Calculated properties

compound & symmetry & case & theory & remark & theoretical band gap E$_g$ [eV] & observed \\
\hline
V-Re compound VRe & Imma, no. 74 & - & HSE03 & - & 0.00 & - \\
C$_{10}$H$_6$O$_6$ & C2/c, no. 15 & pressure: 0.5 GPa & evGW0@r2SCAN & - & 4.97 & - \\
LuAsO$_3$ & R3m, no. 160 & - & DFT-r2SCAN & - & 4.62 & - \\
Co3CuAl4 & P3m1 & - & optB86b-vdW & - & 0.00 & - \\
H$_8$TiN$_2$F$_6$ & P-3m1, no. 164 & pressure: 2 GPa & HSE06+D3 & - & 7.23 & - \\
zinc telluride ZnTe & P4$_2$/mnm, no. 136 & +3% shear deformation between [110] and [001] & DFT-PBEsol & - & 1.35 & unstrained ZnTe (F-43m): band gap 2.26 eV \\
TeAsBr & C2/m, no. 12 & - & DFT (LDA) & - & 0.25 & - \\
ordered Hg$_{0.4}$Zn$_{0.6}$Te & I-4m2, no. 119 & ε$_{biax}$ = +3% in the (001) plane & DFT-r2SCAN & - & 0.56 & - \\
Ga4AlBAs6 & P3m1 & -1% biaxial strain in the (11-20) plane & r2SCAN0 & - & 1.48 & - \\
CuSiBiS & R3m, no. 160 & - & DFT-HSE06 & - & 0.88 & - \\
MgCdZnHgTe$_4$ & Pmm2, no. 25 & -1% [010] uniaxial strain & HSE12s & - & 1.50 & - \\
B20 RhSn & - & pressure: 4.5 GPa & BEEF-vdW & - & 0.00 & - \\
hexagonal InGaO3 & P63/mmc & - & DFT (LDA) & - & 1.50 & InGaO3 (β-Ga2O3 type, C2/m): band gap 3.3 eV (approximate) \\
gallium fluoride Ga$_2$F$_3$ & C2/m, no. 12 & pressure: 4 GPa & PBEsol0 & - & 3.65 & - \\
GeSi$_6$C$_3$ & R3m, no. 160 & - & DFT-HSE06 & - & 0.00 & - \\
lanthanum ruthenium tin silicide La$_2$Ru$_2$SnSi & P4mm, no. 99 & - & HSE12s+SOC & - & 0.00 & - \\
copper aluminum indium sulfide Cu$_4$AlInS$_6$ & Cm, no. 8 & +1% [001] uniaxial strain & rev-vdW-DF2 & - & 0.00 & - \\
Cu$_4$ZnHgSn$_2$Se$_6$Te$_2$ & Cm, no. 8 & +3% [010] uniaxial strain & DFT-HSE06 & - & 0.37 & - \\
Sr$_2$NaO$_2$I & R-3m, no. 166 & - & HSEsol & - & 2.28 & - \\
ZnHg$_2$S$_2$Se & Cmc2$_1$, no. 36 & - & TPSSh & - & 0.89 & - \\
lutetium scandium antimonide Lu$_3$ScSb$_4$ & Pm-3m, no. 221 & - & DFT-HSE06 & - & 0.00 & - \\
Cs-K-Bi compound CsKBi$_3$ & Fmmm, no. 69 & - & optB86b-vdW & - & 0.00 & - \\
Hf-Ni compound HfNi$_7$ & P-6m2, no. 187 & +2.4% shear deformation between [1-100] and [0001] & DFT-PBEsol & - & 0.00 & - \\
V-Fe-Ni compound VFeNi$_4$ & Cmmm, no. 65 & - & r2SCAN-L & doubtful & 0.00 & - \\